DFT results

When Cs<sub>3</sub>U<sub>2</sub>NpSe<sub>9</sub> (P-3m1) is calculated with r2SCAN+rVV10, the cell volume per atom is 32.8 Å3/atom. When Cu<sub>2</sub>NiF<sub>9</sub> (C2) is calculated with r2SCAN+U, the cell volume per atom is 13.0 Å3/atom. When K2HF (R-3m) is calculated with DFT-r2SCAN, the cell volume per atom is 20.4 Å3/atom. We ran DFT-r2SCAN on Pa<sub>2</sub>PuO<sub>6</sub> (P-3m1) and found that its cell volume per atom is 13.6 Å3/atom. When WMnPd<sub>14</sub> (P4/mmm) is calculated with DFT-r2SCAN, the cell volume per atom is 14.9 Å3/atom. When SrAgCrF<sub>6</sub> (P2<sub>1</sub>/c) is calculated with r2SCAN+U, the cell volume per atom is 14.0 Å3/atom. When Ti3Mn2Ga6 (Pmmn) is calculated with DFT-r2SCAN, the cell volume per atom is 15.3 Å3/atom. We ran r2SCAN+rVV10 on TlYbInTe<sub>3</sub> (Cmcm) and found that its cell volume per atom is 33.4 Å3/atom. We ran DFT-r2SCAN on Y<sub>2</sub>NS (P6<sub>3</sub>/mmc) and found that its cell volume per atom is 17.9 Å3/atom. We ran r2SCAN+U on CsUNb2O8 (P-3m1) and found that its cell volume per atom is 21.9 Å3/atom. When KLiMn(CO3)(PO4) (P21) is calculated with r2SCAN+U, the cell volume per atom is 13.4 Å3/atom. We ran DFT-r2SCAN on Y<sub>2</sub>TiNbSi<sub>2</sub> (P-4m2) and found that its cell volume per atom is 20.7 Å3/atom. We ran DFT-r2SCAN on ScTi<sub>2</sub>Ir<sub>9</sub> (P4/mmm) and found that its cell volume per atom is 14.5 Å3/atom. We ran r2SCAN+rVV10 on InGa3Te4 (P63mc) and found that its cell volume per atom is 31.7 Å3/atom. We ran DFT-r2SCAN on Sc<sub>2</sub>HfAlN (P4/mmm) and found that its cell volume per atom is 16.9 Å3/atom. We ran DFT-r2SCAN on Sc<sub>2</sub>Co<sub>2</sub>Sn (Immm) and found that its cell volume per atom is 17.3 Å3/atom. When Na4La3YTe8 (R-3m) is calculated with r2SCAN+rVV10, the cell volume per atom is 33.4 Å3/atom. When ScZr<sub>2</sub>Ir<sub>3</sub> (P4/mmm) is calculated with DFT-r2SCAN, the cell volume per atom is 17.5 Å3/atom. When alluaudite-type NaCu<sub>4</sub>(AsO<sub>4</sub>)<sub>3</sub> is calculated with r2SCAN+U, the cell volume per atom is 12.1 Å3/atom. In experiments on it, the volume is 12.02 Å³/atom (diffraction). We ran DFT-r2SCAN on LaAgGa2 (Pnma) and found that its cell volume per atom is 21.1 Å3/atom. When BaGe<sub>3</sub>Se<sub>4</sub> (Pm) is calculated with r2SCAN+rVV10, the cell volume per atom is 26.3 Å3/atom. When Mg5ScS6 (C2/m) is calculated with DFT-r2SCAN, the cell volume per atom is 17.9 Å3/atom. When MgHfIrPd (F-43m) is calculated with DFT-r2SCAN, the cell volume per atom is 16.5 Å3/atom. We ran r2SCAN+rVV10 on Fr2GaCl5 (I4mm) and found that its cell volume per atom is 34.6 Å3/atom. We ran DFT-r2SCAN on NbV<sub>3</sub>Ru<sub>2</sub> (Cmmm) and found that its cell volume per atom is 14.0 Å3/atom. We ran r2SCAN+rVV10 on plutonium(III) iodide (R-3) and found that its cell volume per atom is 44.4 Å3/atom. We ran DFT-r2SCAN on KZnIn6 (P4/mmm) and found that its cell volume per atom is 27.8 Å3/atom. When AlPSe<sub>4</sub> (P222) is calculated with r2SCAN+rVV10, the cell volume per atom is 28.3 Å3/atom. We ran DFT-r2SCAN on NiHf<sub>2</sub>S<sub>4</sub> (C2/m) and found that its cell volume per atom is 18.0 Å3/atom. We ran r2SCAN+U on Ba2CoRuO6 (I4/mmm) and found that its cell volume per atom is 13.0 Å3/atom. We ran DFT-r2SCAN on Ba<sub>3</sub>Al<sub>2</sub>Sn<sub>3</sub> (Cmcm) and found that its cell volume per atom is 33.2 Å3/atom. When Ca<sub>3</sub>Ni (Pnma) is calculated with DFT-r2SCAN, the cell volume per atom is 32.3 Å3/atom.